DFT results

Compound, Symmetry, System, Method, Result, lab value
trigonal MoN2V, P-3m1, uniaxially strained by +3% along [0001], DFT (r2SCAN), lattice parameter a 2.786 Å; lattice parameter c 5.633 Å; density ρ 7.672 g/cm^3; average nearest-neighbor distance 2.108 Å; shortest center-to-vertex distance in the V coordination polyhedron 2.077 Å; longest V bond length in the first coordination shell 2.077 Å, -
4H-silicon carbide, -, +1% (0001) biaxial strain, DFT (PBE), lattice parameter a 3.125 Å; lattice parameter c 10.11 Å; density ρ 3.115 g/cm^3; average nearest-neighbor distance 1.904 Å; shortest center-to-vertex distance in the C coordination polyhedron 1.901 Å; longest C bond length in the first coordination shell 1.910 Å, "unstrained SiC (4-layer polytype, P63mc): density = 3.2 g/cm³ (ceramic, sintered, mixed 4H/6H, powder with 1.69 wt% O); unstrained SiC (4H, P63mc): a = 3.081, c = 10.085 Å"
orthorhombic AlAsInP, Pmm2, -3% (001) biaxial strain, DFT (PBE), lattice parameter a 3.982 Å; b-axis lattice constant 4.010 Å; lattice parameter c 6.018 Å; density ρ 4.280 g/cm^3; average nearest-neighbor distance 2.450 Å; shortest center-to-vertex distance in the As coordination polyhedron 2.459 Å, -
ZrGa2-type Al2Ti, -, uniaxially strained by +0.75% along [001], DFT (PBE), lattice parameter a 3.926 Å; b-axis lattice constant 12.13 Å; lattice parameter c 4.036 Å; density ρ 3.518 g/cm^3; average nearest-neighbor distance 2.730 Å; shortest center-to-vertex distance in the Ti coordination polyhedron 2.729 Å, "Al2Ti (Cmmm): a = 3.959, b = 12.094 Å (diffraction, on the paper's own axes); unstrained Al2Ti (I41/amd): density = 3.512 g/cm³ (X-ray density)"
paraelectric lithium niobate, -, -, DFT (PBE), lattice parameter a 5.223 Å; lattice parameter c 13.79 Å; density ρ 4.520 g/cm^3; average nearest-neighbor distance 1.989 Å; minimum nearest-neighbour distance for Nb 1.996 Å, "a = 5.138, c = 13.499 Å (diffraction); LiNbO3 (R3c): density = 4.64 g/cm³ (298 K)"
tetragonal barium calcium tungstate (Ba2CaWO6), I4/m, -, DFT (r2SCAN), lattice parameter a 5.937 Å; lattice parameter c 8.465 Å; density ρ 6.619 g/cm^3; average nearest-neighbor distance 2.145 Å, "a = 5.937, c = 8.402 Å (diffraction)"
HfMo2N3, P-6m2, -, DFT (PBEsol), lattice parameter a 2.904 Å; lattice parameter c 17.05 Å; density ρ 11.00 g/cm^3; average nearest-neighbor distance 2.188 Å, -
tetragonal Mg2N4SiSn, I-4, -, DFT (PBEsol), lattice parameter a 4.715 Å; lattice parameter c 8.805 Å; density ρ 4.266 g/cm^3; average nearest-neighbor distance 1.885 Å, -
orthorhombic As2In3N, Imm2, -, DFT (r2SCAN), lattice parameter a 4.042 Å; b-axis lattice constant 12.26 Å; lattice parameter c 5.678 Å; density ρ 5.998 g/cm^3; average nearest-neighbor distance 2.338 Å, -
monoclinic HfO8Si2Ta, C2/m, -0.75% (100) biaxial strain, r2SCAN+D3(BJ), lattice parameter a 14.66 Å; b-axis lattice constant 2.883 Å; lattice parameter c 6.874 Å; density ρ 6.217 g/cm^3; average nearest-neighbor distance 1.763 Å; shortest center-to-vertex distance in the Ta coordination polyhedron 1.954 Å, -
α-PbO2-type titanium dioxide, -, +0.75% (100) biaxial strain, DFT (PBE), lattice parameter a 4.548 Å; b-axis lattice constant 5.617 Å; lattice parameter c 4.968 Å; density ρ 4.180 g/cm^3; average nearest-neighbor distance 1.881 Å; shortest center-to-vertex distance in the O coordination polyhedron 1.881 Å, "TiO2 (Pbcn): a = 4.531, b = 5.501, c = 4.906 Å (powder, on the paper's own axes); unstrained TiO2 (columbite TiO2-II, Pbcn): density = 4.33 g/cm³"
tetragonal CoGeNiSi, P4mm, -, DFT (PBEsol), lattice parameter a 3.155 Å; lattice parameter c 4.778 Å; density ρ 7.621 g/cm^3; average nearest-neighbor distance 2.353 Å; shortest center-to-vertex distance in the Co coordination polyhedron 2.371 Å; longest Co bond length in the first coordination shell 2.706 Å, -